Pb6B10O21 (P-1): calculated and measured properties

Volume: calculated: DFT-r2SCAN 12.44 Å³/atom | experiment: 12.25 Å³/atom (diffraction)